VOCl [Pmmn, No. 59], -2.4% biaxial strain in the (001) plane by rev-vdW-DF2 => DOS within ~0.2 eV of EF 0.849 states/eV per atom, degree of spin polarisation around EF 100 %, largest local magnetic moment (spin contribution) 1.867 μ_B, strain energy 10.68 meV atom⁻¹, average in-plane normal stress (+ tensile, − compressive) -4.202 GPa; vs experiment: unstrained VOCl (orthorhombic, Pmmn): ordered moment = 1.48 μB (for V, 4 K)
NiPtCo2Si4 [Pm, No. 6], +2.25% shear strain between [100] and [010] by PBE => DOS within ~0.2 eV of EF 0.276 states/eV per atom, strain energy 2.419 meV atom⁻¹, stress in shear 2.684 GPa
TiWO4 [Cmmm, No. 65], +4.5% uniaxial strain along [100] by PBE => DOS within ~0.2 eV of EF 0.648 states/eV per atom, strain energy 31.31 meV atom⁻¹, tension-positive uniaxial stress 19.89 GPa
Rh2YSi2 [I4/mmm, No. 139], at 2 GPa by PBEsol+SOC => DOS within ~0.2 eV of EF 0.444 states/eV per atom
AlPtMo3Nb3 [R3, No. 146] by PBEsol => DOS within ~0.2 eV of EF 1.179 states/eV per atom
B2 FeCo, -3% biaxial strain in the (001) plane, other dimensions held by PBEsol => DOS within ~0.2 eV of EF 0.802 states/eV per atom, mean Fermi speed 3.514 10⁵ m/s, degree of spin polarisation around EF -63.63 %, largest local magnetic moment (spin contribution) 2.590 μ_B, average in-plane normal stress (+ tensile, − compressive) -15.88 GPa; vs experiment: unstrained FeCo (CuZn type, Pm-3m): ordered moment = 3 μB (for Fe, ordered state)
Sn8AuPd [C222, No. 21] by WC => DOS within ~0.2 eV of EF 0.419 states/eV per atom
CdAgLi2 [F-43m, No. 216] by PBEsol => DOS within ~0.2 eV of EF 0.363 states/eV per atom, mean Fermi speed 9.292 10⁵ m/s, polycrystalline shear modulus in the Voigt-Reuss-Hill approximation 13.33 GPa, VRH Young's modulus 36.69 GPa, c11 52.86 GPa, c12 47.67 GPa
Cu3AgZr2 [P3m1, No. 156] by WC => DOS within ~0.2 eV of EF 0.653 states/eV per atom
SnPb [P6_3/mmc, No. 194] by WC => DOS within ~0.2 eV of EF 0.515 states/eV per atom, mean Fermi speed 10.11 10⁵ m/s
B1 TiC by PBE => DOS within ~0.2 eV of EF 0.145 states/eV per atom, polycrystalline shear modulus in the Voigt-Reuss-Hill approximation 179.4 GPa, VRH Young's modulus 435.6 GPa, c11 515.0 GPa, c12 123.2 GPa, c44 169.2 GPa; vs experiment: shear modulus = 186 GPa (face centered cubic), Young's modulus = 470 GPa (fcc), C11 = 513 GPa (single crystal, 298 K), C12 = 113 GPa, C44 = 175 GPa (NaCl structure)
ReSSe [P63mc], at 1 GPa by LDA => DOS within ~0.2 eV of EF 0.709 states/eV per atom
MoNbS3Se, 2D sheet, -1.5% uniaxial strain along a shortest lattice vector by r²SCAN+rVV10 => DOS within ~0.2 eV of EF 0.436 states/eV per atom
LiIrIn2 [Fm-3m] by PBEsol => DOS within ~0.2 eV of EF 0.361 states/eV per atom, mean Fermi speed 8.999 10⁵ m/s, Drude plasma energy ħω_p averaged over directions 6.966 eV, bulk resistivity × MFP, directional mean 9.584 10⁻¹⁶ Ω m²
PdTa2S6, 2D sheet, +0.5% biaxial strain in its plane by PBEsol => DOS within ~0.2 eV of EF 0.161 states/eV per atom, strain energy 0.497 meV atom⁻¹, mean in-plane 2D stress (positive = tensile) 0.555 N/m
CrPC [R-3m, No. 166] by LDA => DOS within ~0.2 eV of EF 0.693 states/eV per atom
VZrN2 [P4/mmm, No. 123] by PBE => DOS within ~0.2 eV of EF 0.715 states/eV per atom, mean Fermi speed 4.012 10⁵ m/s, degree of spin polarisation around EF 40.97 %, largest local magnetic moment (spin contribution) 0.980 μ_B
Sn2BiBr [Amm2], at 1.5 GPa by optB86b-vdW => DOS within ~0.2 eV of EF 0.412 states/eV per atom, mean Fermi speed 6.699 10⁵ m/s
RhCuAl [Fmmm] by SCAN (remark: doubtful) => DOS within ~0.2 eV of EF 0.540 states/eV per atom
Ni3RuGeSi3 [R3, No. 146] by PBEsol => DOS within ~0.2 eV of EF 0.358 states/eV per atom
Hf4CN3 [R-3m, No. 166], +3% uniaxial strain along [0001], other dimensions held by PBEsol => DOS within ~0.2 eV of EF 0.275 states/eV per atom, tension-positive uniaxial stress 13.44 GPa
ZnAuMn2 [P4/mmm, No. 123] by PBE (remark: not the ground state) => DOS within ~0.2 eV of EF 0.605 states/eV per atom, mean Fermi speed 4.403 10⁵ m/s, degree of spin polarisation around EF -42.76 %, largest local magnetic moment (spin contribution) 3.581 μ_B
TaNb3CN3 [Pmm2] by LAK => DOS within ~0.2 eV of EF 0.384 states/eV per atom
WMo [Cmme], +1.6% biaxial strain in the (001) plane, other dimensions held by PBEsol => DOS within ~0.2 eV of EF 0.554 states/eV per atom, strain energy 16.48 meV atom⁻¹, average in-plane normal stress (+ tensile, − compressive) 10.14 GPa